DFT results

Crystal & Space group & Case & Functional & Remark & Result & measured \\
\hline
AlB2N4Sc & Pm & - & GGA-PBEsol & - & volume 8 A^3/atom & - \\
BSc3Sn & Pm-3m & uniaxially strained by +2% along [111] & GGA-PBE & - & elastic strain energy 3.487 meV atom⁻¹; uniaxial stress (+ tensile, − compressive) 2.805 GPa & - \\
MnMo3NbTa & R3m & - & LDA & doubtful: it includes the strain energy of another functional's geometry & formation energy 0.1 eV/atom & - \\
HfMo2N3 & C2/m & uniaxially strained by +0.8% along [010] & r²SCAN & - & density of states N(E) averaged over approximately E_F ± 0.4 eV 0.341 states/eV per atom; elastic strain energy 0.975 meV atom⁻¹; uniaxial stress (+ tensile, − compressive) 3.281 GPa & - \\
AlIn5P6 & Cm & uniaxially strained by -3% along [001] & GGA-PBEsol & - & distance from phosphorus to the furthest atom in its first coordination sphere 2.550 Å; mean strain normal to the load axis 0.833 % & - \\
rock-salt vanadium carbide & Fm-3m & - & GGA-PBE & - & density of states N(E) averaged over approximately E_F ± 0.2 eV 0.571 states/eV per atom; Fermi velocity averaged over the Fermi surface 4.620 10⁵ m/s & - \\
GaH2O4Y & Pm & (001) in-plane biaxial strain of -1% & GGA-PBE & - & volume 10 A^3/atom & - \\
C3HfMoTa & P-3m1 & uniaxially strained by -0.75% along [11-20] & GGA-PBEsol & - & volume 11 A^3/atom & - \\
CaO4Zn3 & P3m1 & - & GW (G0W0@PBE) & - & computed bandgap energy 2.4 eV & - \\
bismuth dioxide & Fm-3m & - & MACE-MPA-0 (machine-learned potential) & - & formation energy -1.1 eV/atom & - \\
iron(II) fluoride & P4_2/mnm & - & r²SCAN & - & polycrystalline shear wave velocity 2.831 km s⁻¹; Debye temperature from elastic constants 414.7 K & Debye temperature = 298 K (powder, bulk sample, from Mössbauer data, Mössbauer spectroscopy) \\
La2RhIn8 & P4/mmm & - & GGA-PBEsol & - & volume 24 A^3/atom & volume = 24.77 Å³/atom (293 K, diffraction) \\
fcc copper & - & - & AM05 & - & bulk modulus B 175 GPa & bulk modulus = 140 GPa (fcc) \\
AsNbO4 & Pna2_1 & uniaxially strained by +1.6% along [001] & GGA-PBEsol & doubtful & electron effective mass 2.57 m_e & - \\
Al2GaSb3 & P3m1 & - & GW (G0W0@PBE) & - & computed bandgap energy 1.0 eV & - \\
boron nitride & - & nanosheet & r2SCAN+rVV10 & - & electron affinity 0.9 eV & - \\
Ga2InN4Sc & P3m1 & uniaxially strained by -1% along [0001] & GGA-PBEsol & - & elastic strain energy 0.858 meV atom⁻¹; uniaxial stress (+ tensile, − compressive) -2.151 GPa & - \\
As2In4PSb & Pmm2 & - & GFN1-xTB (tight binding) & - & volume 29 A^3/atom & - \\
SnO & - & sheet, on the lattice of PbO & GGA-PBE & doubtful & hole effective mass (harmonic mean over directions) 1.971 m_e & - \\
rock-salt germanium carbide & Fm-3m & - & GGA-PBEsol & - & volume 10 A^3/atom & - \\
O6ScSr2Ta & Pmm2 & - & GGA-PBEsol & - & computed bandgap energy 1.4 eV & - \\
chromia & R-3c & at p = 7.5 GPa & GGA-PBE & - & volume 9 A^3/atom & Cr2O3 (R-3c) at ambient pressure: volume = 9.64 Å³/atom (diffraction) \\
Hf3S2Se3Te & P3m1 & - & PBE+D3(BJ) & - & volume 24 A^3/atom & - \\
HfN4NbTi2 & P4mm & (100) in-plane biaxial strain of +0.75% & PET-MAD-S 1.6 (machine-learned potential) & - & elastic strain energy 1.524 meV atom⁻¹; direction-averaged in-plane stress σ_ip (positive for tension) 3.024 GPa & - \\